DFT results

Fe2GaTe (space group P6_3/mmc); DFT (PBEsol) (remark: the magnetic order is undecided); maximum on-site magnetic moment: 1.94 μ_B; saturation magnetization: 0.00 T; unsigned degree of spin polarisation at E_F: 0.00 %; energy of the lowest non-ferromagnetic order relative to the ferromagnetic state: -1 meV per magnetic atom
Mn4FeGe3 (space group P-31m); r2SCAN meta-GGA; maximum on-site magnetic moment: 3.45 μ_B; saturation magnetization: 1.58 T; unsigned degree of spin polarisation at E_F: 15 %; energy of the lowest non-ferromagnetic order relative to the ferromagnetic state: 90 meV per magnetic atom [experiment: Mn0.8Fe0.2Ge0.6 (alloy, P63/mcm): saturation moment per atom 1.469 μB (saturation moment per metal atom)]
Mn2FeGa2Al (space group P4/nmm); r2SCAN meta-GGA (remark: the magnetic order is undecided); maximum on-site magnetic moment: 3.41 μ_B; saturation magnetization: 0.00 T; unsigned degree of spin polarisation at E_F: 0.00 %; energy of the lowest non-ferromagnetic order relative to the ferromagnetic state: -36 meV per magnetic atom
TaIrGe (space group P-62m); r2SCAN meta-GGA (remark: the magnetic order is undecided); maximum on-site magnetic moment: 0.07 μ_B; saturation magnetization: 0.04 T; unsigned degree of spin polarisation at E_F: 57 %; energy of the lowest non-ferromagnetic order relative to the ferromagnetic state: 1 meV per magnetic atom